Simulation summary

1. Cs1 Na1 O1 in No. 186: PBE formation energy -1.00 eV/atom
2. As2 Mn4 Te1 in No. 160: r2SCAN+rVV10 formation energy -0.41 eV/atom
3. K1 Na2 P2 Rb3 in No. 156: r2SCAN+rVV10 density 2.60 g/cm³, energy above competing phases 3 meV/atom, cohesive energy 1.98 eV/atom
4. SrCuScSe3 in Cmcm: r2SCAN net magnetic moment 0.00 μB/atom
5. Ba2ThGeO6 in Fm-3m: r2SCAN volume 14.9 Å³/atom
6. Ba1 Ni2 Sb2 in No. 139: r2SCAN+rVV10 volume 22.5 Å³/atom
7. Br2 Cr1 I4 Th1 in No. 15: r2SCAN+U (remark: the magnetic order is undecided) net magnetic moment 0.50 μB/atom
8. BaPb2WO6 in R-3: HSEsol formation energy -1.93 eV/atom
9. NaPF6 in R3: HSE06 computed least direct gap 10.14 eV
10. YBe2Si2 in I4/mmm: r2SCAN density 3.67 g/cm³, energy above competing phases 126 meV/atom, cohesive energy 4.55 eV/atom, states at Fermi level 0.33 per eV per atom
11. MnAl2O4 spinel, transition: Néel: PBE force theorem, Monte Carlo Néel temperature by the force theorem 92 K; vs experiment: Néel temperature = 40 K (spinel, 6% Mn on B site)
12. Sr3CuFe2O8 in Pmmm: r2SCAN largest atomic moment 3.21 μB, magnetisation 0.00 T, size of the spin polarisation at Fermi level 0.0 %, lead of parallel spins over the best other order -6 meV per magnetic atom
13. As3 Cs1 Mn4 in No. 194: r2SCAN+rVV10 largest atomic moment 4.10 μB, magnetisation 0.00 T, lead of parallel spins over the best other order -304 meV per magnetic atom
14. Ti4N5 in C2/m: r2SCAN density 4.65 g/cm³, energy above competing phases 36 meV/atom, cohesive energy 6.47 eV/atom, states at Fermi level 0.30 per eV per atom
15. O4 Sr1 in No. 71: r2SCAN formation energy -1.11 eV/atom
16. Cd1 I1 N1 Zn1 in No. 62: r2SCAN formation energy -0.26 eV/atom
17. CsSn2Cl5 in I4/mcm: HSEsol computed least direct gap 3.83 eV, computed band gap with spin-orbit coupling 3.70 eV, density 3.77 g/cm³, energy above competing phases -16 meV/atom
18. ilmenite-type NiMnO3 in R-3, transition: Curie: r2SCAN+U fit to orders, Monte Carlo Curie temperature by the fit to orders 244 K; vs experiment: Curie temperature = 437 K
19. Al1 Li2 O4 V1 in No. 74: r2SCAN+U volume 8.5 Å³/atom
20. Os1 Sn1 Ta1 in No. 216: PBE volume 20.4 Å³/atom
21. Li3 Si1 in No. 65: PBE volume 16.3 Å³/atom
22. Bi1 Hf2 K1 O6 in No. 31: PBE formation energy -2.62 eV/atom
23. β-SrCN2: AFQMC on cohesion (with the RPA's size correction) cohesive energy by AFQMC 5.64 eV per atom, share of the cohesive energy that comes from correlation 37 %
24. Bi1 F6 Fe1 in No. 148: r2SCAN+U formation energy -2.58 eV/atom
25. Ge1 Nb2 O6 in No. 9: G0W0@r2SCAN least direct gap by G0W0 from r2SCAN 3.30 eV, excess of the least direct gap over the band gap by G0W0 from r2SCAN 0.04 eV
26. As1 B1 S3 in No. 198: r2SCAN volume 30.7 Å³/atom
27. KV2O4 in C2/m, double counting: following, kelvin: 600: PBEsol+DMFT at 600 K magnetic ions' share of the states at the poorer edge of the gap by DMFT, taken as 0 if there is no gap or a wide band sets it 0.0 %
28. Re1 Sc1 V1 in No. 74: PBE net magnetic moment 0.00 μB/atom
29. Fe3 O12 Sm4 Ti1 in No. 2: HSE06 formation energy -2.93 eV/atom
30. Fe4 Li5 O8 in No. 1: r2SCAN largest atomic moment 3.53 μB, magnetisation 0.00 T, lead of parallel spins over the best other order -225.9 meV per magnetic atom
31. Mg1 Na2 S2 in No. 164: r2SCAN+rVV10 net magnetic moment 0.00 μB/atom
32. As1 Ni3 P2 Sc3 in No. 189: PBE density 5.68 g/cm³, energy above competing phases 33 meV/atom, cohesive energy 5.18 eV/atom, states at Fermi level 0.29 per eV per atom